- HfIrPdSc (F-43m): r2SCAN meta-GGA density 12.42 g/cm³, mean distance to the nearest neighbour 2.830 Å, lattice constant a 6.537 Å, mean distance from the Pd site to its 8 nearest neighbours 2.830 Å
- B1 PbSe: AFQMC cohesive energy 3.533 eV/atom [observed: cohesive energy = 523 kJ/mol, or 2.71 eV per atom (heats of formation)]
- As3GaIn3Sb (Pm): r2SCAN meta-GGA volume 28.7 Å³ per atom
- Ti2CrMn2Fe (C2/m), on the lattice of Zr2CrMn2Fe: DFT (PBEsol) (remark: doubtful) lowest optical phonon at the zone centre (negative if imaginary) 162.3 cm⁻¹
- HgS3Se3Zn5 (P3m1): DFT (PBEsol) formation energy -0.63 eV per atom
- ZnSiSe3 (R-3): DFT-LDA (remark: doubtful: it relaxed to a cell whose proportions differ from the given one's by over 8%) calculated smallest direct gap 0.867 eV
- O4ScV (P2/c): PET-OMat-S (machine-learned potential) volume 10.9 Å³ per atom [observed: O4ScV (I41/amd): volume = 11.79 Å³/atom (296 K, diffraction)]
- CCuLa2Ni (P4/mmm): DFT (PBEsol) lowest optical phonon at the zone centre (negative if imaginary) 24.68 cm⁻¹
- H4PdSr2 (I4/mmm), on the lattice of Ba2PdH4: r2SCAN meta-GGA calculated smallest direct gap 1.399 eV
- AgSbTe (C2/c): revTPSS (remark: doubtful: it includes the strain energy of another functional's geometry) formation energy 0.03 eV per atom
- Bi2In3O14Y3 (C2): GW (G₀W₀@HSE06) calculated band gap 2.85 eV
- InAlAsBi (P2221), on the lattice of InAlAsSb: r2SCAN meta-GGA lowest optical phonon at the zone centre (negative if imaginary) 27.33 cm⁻¹
- beta1-AlCu3, -0.75% uniaxial strain along [111]: DFT (PBEsol) (remark: without LO-TO splitting) highest zone-center phonon frequency 308 cm⁻¹
- Ni5SbTe2 (I4/mmm), at 8 GPa: HSE06 hybrid DFT calculated band gap 0.00 eV
- HfO2 (C2/m): HSE06 hybrid DFT calculated band gap 6.22 eV [observed: HfO2 (phase not stated): band gap = 5.9 eV]
- LaSc4 (I4/m): vdW-DF-C09 density of states within about 0.2 eV of the Fermi level 1.682 states/eV per atom